First-principles data

crystal	space group	functional	heat of formation [eV atom⁻¹]	experimental value
MnIrSn	F-43m	r²SCAN+rVV10, corrected for spin-orbit coupling	-0.30	-
filled skutterudite LaP12Ru4	-	vdW-DF3-opt2	-0.73	-
zinc blende manganese(II) sulfide	-	optB86b-vdW	-0.65	formation enthalpy -47.6 kcal/mol (β, sphalerite, 298 K)
tetragonal KO2	I4/mmm	PBE0	-0.83	formation enthalpy -284.93 kJ/mol (298 K)
brownmillerite Co2O5Sr2	Ima2	PBE+D3	-1.87	-
delta-cesium lead triiodide	-	PBE0	-1.17	formation enthalpy -538.9 kJ/mol (solution calorimetry in DMSO)
pentavanadium trisilicide (V5Si3)	I4/mcm	MACE-MPA-0 (a learned potential that was trained on PBE), at its own relaxed structure and not DFT's	-0.58	formation enthalpy -94 kcal/mol (298 K)
zircon-type ScPO4	I41/amd	r²SCANh	-3.20	-
half-Heusler TiPtSn	F-43m	MS2	-0.83	-
PbCrO4	P21/c	optB86b-vdW	-1.81	formation enthalpy -930.9 kJ/mol (298.15 K)
rock salt ytterbium phosphide	-	SCAN	-1.37	-
otavite (CdCO3)	R-3c	PET-OMATPES (a learned potential that was trained on r²SCAN), at its own relaxed structure and not DFT's	-1.46	formation enthalpy -750.6 kJ/mol (otavite, 298 K)
hexagonal chromium monohydride	-	revTPSS	0.06	formation enthalpy -6 kJ/mol (298 to 423 K)
Ga4GePb4S12	P-42_1c	HSEsol	-0.68	-
potassium triborate (KB3O5)	P2_1/c	r²SCANh	-2.61	K2B6O10 (phase not stated): formation enthalpy -1107.4 kcal/mol, or -2.6679 eV/atom (polycrystal, 298 K, solution calorimetry)
CeCu2Si2	I4/mmm	LDA	-0.59	-
SiS2-type beryllium chloride	-	MACE-MPA-0 (a learned potential that was trained on PBE), at its own relaxed structure and not DFT's	-1.44	formation enthalpy -490.8 kJ/mol (orthorhombic, 298 K)
InNaSe2	R-3m	PBE+D3	-0.84	-
rutile-type iridium oxide	-	PBE	-0.80	formation enthalpy -241.5 kJ/mol, or -0.8343 eV/atom (298 K)
zircon-type erbium phosphate	-	revTPSS	-3.08	formation enthalpy -1985 kJ/mol, or -3.429 eV/atom (powder, 298 K, oxide-melt drop solution calorimetry)
BaMn2Sb2	I4/mmm	r²SCAN+D4	-0.76	-
holmium orthovanadate (HoVO4)	I4_1/amd	PBE+U	-3.20	-
reedmergnerite (BNaO8Si3)	-	optB88-vdW	-2.81	-
antifluorite sodium sulphide	Fm-3m	RPBE	-1.05	formation enthalpy -89.8 kcal/mol (291 K)